First-principles data

Task: estimate the PBEsol result for CuIn2PtTi2 (space group P-6m2, no. 187).
Answer: average volume per atom 16.6 Å³/atom

Q: What does PET-OMAD-S (machine-learned potential) give for Ti2VPd3Ge3 (space group Amm2) (remark: not the ground state)?
A: The average volume per atom is 14.9 Å³/atom.

Q: What does HSE06 give for Al3N7Y4 (space group R3m, no. 160)?
A: The average volume per atom is 11.8 Å³/atom.

Task: estimate the r²SCAN result for RbLiSO4 (space group F-43m).
Answer: average volume per atom 16.2 Å³/atom
Experiment gives RbLiSO4 (P21/c) a volume of 15.01 Å³/atom (diffraction).

Task: estimate the MACE-MPA-0 (machine-learned potential) result for Cu3O6ScY2 (space group C2/m, no. 12).
Answer: average volume per atom 14.9 Å³/atom

Q: What does PET-OMat-S (machine-learned potential) give for HfMnPdRh (space group F-43m)?
A: The average volume per atom is 16.2 Å³/atom.

Q: What does N12 give for Ba2IrNZn (space group P4/mmm, no. 123) (+1% uniaxial strain along [110])?
A: The average volume per atom is 24.8 Å³/atom.

Q: What does PBEsol give for cadmium germanium diphosphide chalcopyrite?
A: The average volume per atom is 22.2 Å³/atom.
As measured, it has a volume of 22.15 Å³/atom (diffraction).

Q: What does LDA give for Al2Se5 (space group I4/m, no. 87)?
A: The average volume per atom is 22.8 Å³/atom.

Q: What does PBEsol give for Ni3InSi2 (space group P6/mmm)?
A: The average volume per atom is 13.7 Å³/atom.

Task: estimate the r2SCAN-L result for PbRu (space group Pm-3m, no. 221).
Answer: average volume per atom 18.6 Å³/atom

Task: estimate the SevenNet-l3i5 (machine-learned potential) result for Al4RuTi (space group Cmmm, no. 65).
Answer: average volume per atom 18.4 Å³/atom

Task: estimate the PBEsol result for AlHf4 (space group I4/m, no. 87).
Answer: average volume per atom 20.3 Å³/atom

Q: What does r2SCAN+D3(BJ)-ATM give for In3GaSe2S2 (space group R3m) (+1% biaxial strain in the (0001) plane)?
A: The average volume per atom is 27.2 Å³/atom.

Task: estimate the HSE06 result for GeZn (space group Cm, no. 8).
Answer: average volume per atom 20.2 Å³/atom

Q: What does r2SCAN+rVV10 give for MnMo2S2Se4 (space group P3m1, no. 156) (remark: not the ground state)?
A: The average volume per atom is 20.4 Å³/atom.

Q: What does AM05 give for CaGaNi2Si (space group I4mm, no. 107)?
A: The average volume per atom is 15.6 Å³/atom.

Task: estimate the r2SCAN0 result for Ag2GeS4Sr (space group I222, no. 23).
Answer: average volume per atom 22.5 Å³/atom

Task: estimate the OFR2 result for BiTe4Tl3 (space group I4/mmm, no. 139).
Answer: average volume per atom 32.4 Å³/atom

Q: What does r²SCAN give for Fe2GeSiY (space group I4mm, no. 107) (+0.75% biaxial strain in the (001) plane) (remark: doubtful: it relaxed to a cell whose proportions differ from the given one's by over 8%)?
A: The average volume per atom is 16.3 Å³/atom.

Task: estimate the Stillinger-Weber (force field) result for Hg5SSeTe3 (space group R3m, no. 160).
Answer: average volume per atom 30.6 Å³/atom

Q: What does PET-OMAD-S (machine-learned potential) give for BGa3N3P (space group P3m1, no. 156)?
A: The average volume per atom is 11.5 Å³/atom.

Q: What does r²SCAN give for rhombohedral lanthanum gallium oxide?
A: The average volume per atom is 11.8 Å³/atom.
Experiment gives it a volume of 11.91 Å³/atom (diffraction).

Q: What does optB88-vdW give for VTaC (space group P21/m)?
A: The average volume per atom is 12.6 Å³/atom.